Simulation summary

We ran SevenNet-0 (machine-learned potential) on RuFeAl₂ (P4/mmm, #123) and found that its mean atomic volume is 13 Å³ per atom. We ran PBE on WMoRuCo (Pmmm, #47) and found that its mean atomic volume is 14 Å³ per atom. We ran r2SCAN on β-NaHSO₄ and found that its mean atomic volume is 12 Å³ per atom. When L21 AuCuZn₂ is calculated with r2SCAN, the mean atomic volume is 14 Å³ per atom. Measurements on it find a volume of 14.26 Å³/atom (diffraction). When Ti₈Si₅Ge₃ (P2/m, #10) (+2% uniaxial deformation along [001]) is calculated with PBEsol, the mean atomic volume is 15 Å³ per atom. When MnP-type NiSi (Pnma, #62) (+1.6% biaxial strain parallel to (001)) is calculated with PET-OMat-S (machine-learned potential), the mean atomic volume is 12 Å³ per atom. In experiments on unstrained NiSi (Pnma), the volume is 12.15 Å³/atom (diffraction). When Hf₂WRuN₄ (Pmmm, #47) is calculated with PBE, the mean atomic volume is 11 Å³ per atom. When Pb₃Hf₂SnO₉ (P3m1, #156) is calculated with PBEsol, the mean atomic volume is 14 Å³ per atom. We ran PET-OMat-S (machine-learned potential) on orthorhombic NaTaO₃ (Pnma, #62) (-2% uniaxial deformation along [001]) and found that its mean atomic volume is 12 Å³ per atom. Experiment gives unstrained NaTaO3 (Pnma) a volume of 11.74 Å³/atom (diffraction). When TiCo₃ (I4/mmm, #139) is calculated with EAM (force field), the mean atomic volume is 13 Å³ per atom. When TiCo3 (Pm-3m) is measured, the volume is 11.80 Å³/atom (diffraction). When CsRb₃I₂Br₂ (I4/mmm, #139) is calculated with LDA, the mean atomic volume is 43 Å³ per atom. When InGaSSe (P3m1, #156) (+3% biaxial strain parallel to (0001)) is calculated with MACE-MPA-0+D3(BJ) (machine-learned potential), the mean atomic volume is 27 Å³ per atom.